Calculated properties

We ran AM05 on Y8P4TeSe3 (space group Imm2, #44) (0.5 GPa) and found that its DOS within ~0.4 eV of EF is 0.363 states/eV per atom.
When 1T-silicon ditelluride (space group P-3m1, #164) ([1-100] axis strained uniaxially by +2.4%) is calculated with rVV10, the DOS within ~0.2 eV of EF is 0.542 states/eV per atom, the average band velocity magnitude at EF is 4.666 10⁵ m/s, the total energy per atom referenced to zero strain is 2.585 meV atom⁻¹ and the uniaxial tensile stress (negative in compression) is 1.001 GPa.
We ran r2SCAN+D3(BJ) on C2H6Hg (space group P21/c, #14) and found that its atomic volume is 10.6 Å³/atom.
We ran HSE06 hybrid DFT on NaAlAsH (space group P63mc, #186) and found that its theoretical direct gap Eg,dir is 3.377 eV.
When Na2SiMoN4 (space group I-4, #82) (ε_biax = +4.5% in the (001) plane) is calculated with HISS, the conduction-band effective mass is 0.99 mₑ.
We ran PET-OMat-S (machine-learned potential) on Ti3FeO6 (space group Cmc21, #36) and found that its lowest q = 0 optical phonon frequency ν_opt (minus sign if imaginary) is 77.02 1/cm.
We ran r2SCAN+D3(BJ) on C4H6I2N2Zn (space group Cmcm, #63) (4 GPa) and found that its atomic volume is 13.5 Å³/atom. In experiments on C4H6I2N2Zn (Cmcm) at ambient pressure, the volume is 17.37 Å³/atom (220 K, diffraction).
When LaNi2In (space group R-3m, #166) is calculated with MS-PBEl (remark: doubtful: it includes the strain energy of another functional's geometry), the relative energy vs. the Pmma polymorph is 62.97 meV atom⁻¹.
We ran r2SCAN meta-GGA on SrCaPd2O6 (space group Amm2, #38) ([010] axis strained uniaxially by -0.8%) and found that its direction-averaged hole mass mh (harmonic mean) is 2.188 mₑ, its total energy per atom referenced to zero strain is 0.742 meV atom⁻¹ and its uniaxial tensile stress (negative in compression) is -2.259 GPa.
When InGaN2 (space group R3m) (+1.2% shear strain between [11-20] and [1-100]) is calculated with r2SCAN meta-GGA, the mean nearest-neighbour (NN) spacing is 1.995 Å, the minimum first-shell coordination distance d_min of Ga is 1.923 Å and the largest Ga–ligand distance in the first coordination shell is 2.037 Å.
When Bi3SbS3 (space group P21/m) (+2% biaxial strain in the (100) plane, other dimensions held) is calculated with HSE06 hybrid DFT, the theoretical band-gap energy is 1.00 eV.
We ran MACE-MPA-0 (machine-learned potential) on Na2ZnSnSe4 (space group I-42m, #121) (I-42m configuration, 100% heteroatomic pairs) and found that its atomic volume is 25.3 Å³/atom.
When AuRh7 (space group Fm-3m) (+1.2% uniaxial strain along [110]) is calculated with HSE06 hybrid DFT, the DOS within ~0.2 eV of EF is 1.075 states/eV per atom, the total energy per atom referenced to zero strain is 1.784 meV atom⁻¹ and the uniaxial tensile stress (negative in compression) is 3.353 GPa.
When CsNaMnH6 (space group F-43m, #216) is calculated with WC, the net magnetic moment μ is 0.33 μB per atom.
We ran r2SCAN meta-GGA on KMoOsO6 (space group P312, #149) and found that its cell length a is 5.241 Å, its c-axis length is 5.846 Å, its crystal density is 5.031 g/cc and its mean nearest-neighbour (NN) spacing is 2.023 Å.
We ran HSE12s on MgHg2Zn2Te5 (space group R3m, #160) (R3m configuration, 36% heteroatomic pairs) and found that its theoretical band-gap energy is 1.09 eV.
We ran HSE06+D3 on tetradymite-type Bi2Te2Se (space group R-3m, #166) ([11-20] axis strained uniaxially by +4.5%) and found that its theoretical band-gap energy is 0.38 eV. Measurements on Bi2Te2Se (R-3m) find a band gap of 0.3 eV (n-type).
We ran HSE06+D3(BJ) on KSbBr4 (space group C2/m) and found that its E_f is -1.23 eV per atom.
We ran GLLB-SC on MgHg2Zn3Te6 (space group Pmm2, #25) (2 GPa) and found that its conduction-band effective mass is 0.08 mₑ.
When ScCuAlSn (space group Pmmm, #47) is calculated with revTPSS (remark: doubtful: it includes the strain energy of another functional's geometry), the E_f is -0.41 eV per atom.
We ran r2SCAN meta-GGA on Ca2MgRhO6 (space group R-3, #148) and found that its maximum site-projected spin moment is 1.476 μ_B.
When SrAl2ZrO6 (space group R32, #155) (constrained to the BaAl2ZrO6 lattice) is calculated with DFT (PBEsol), the conduction-band effective mass is 1.10 mₑ.
We ran BEEF-vdW on NiPt5 (space group P4/mmm, #123) (remark: doubtful) and found that its MAE per atom (> 0 for easy axis) is -0.063 meV atom⁻¹, its magnetocrystalline anisotropy energy density (positive for an easy axis) is -0.665 MJ/m³ and its orbital moment of the most magnetic element is 0.018 μ_B.
When ZrTeSe (space group P1, #1) (P1 configuration, 67% heteroatomic pairs) is calculated with r2SCAN meta-GGA, the DOS within ~0.4 eV of EF is 0.292 states/eV per atom.
When Zr3TiSb2As2 (space group P-3m1) (P3m1 order with 5% unlike pairs) is calculated with BLYP (remark: doubtful: it includes the strain energy of another functional's geometry), the configurational energy relative to the ordered P3m1 structure containing 20% unlike pairs is 2.225 meV atom⁻¹.
When AuInF5 (space group P4/n, #85) is calculated with PET-MAD-S 1.6 (machine-learned potential) (remark: doubtful: it includes the strain energy of another functional's geometry), the E_f is -1.78 eV per atom.
We ran r2SCAN meta-GGA on AuSbSe (space group C2/m, #12) (2 GPa) and found that its atomic volume is 24.9 Å³/atom.
We ran r2SCAN meta-GGA on K3BiAs6Se12 (space group P-3, #147) and found that its E_f is -0.51 eV per atom.
When Y6IrO12 (space group R-3) is calculated with MACE-MPA-0 (machine-learned potential), the atomic volume is 13.9 Å³/atom.
When NbMoGa6 (space group P4/mmm, #123) is calculated with DFT (PBEsol), the C13 is 79.70 GPa, the C33 is 255.8 GPa, the C44 is 75.42 GPa, the maximum site-projected spin moment is 0.393 μ_B, the polycrystalline Poisson's ratio ν (Hill average) is 0.289 and the longitudinal wave speed cL in a polycrystal is 5.297 km s⁻¹.
When Cd2Ge3 (space group C2/m, #12) is calculated with DFT (PBEsol), the average Cd-site bond length (9 nearest neighbors) is 2.988 Å.
We ran HSE06 hybrid DFT on RbAlS2 (space group P42/m, #84) and found that its theoretical band-gap energy is 3.96 eV.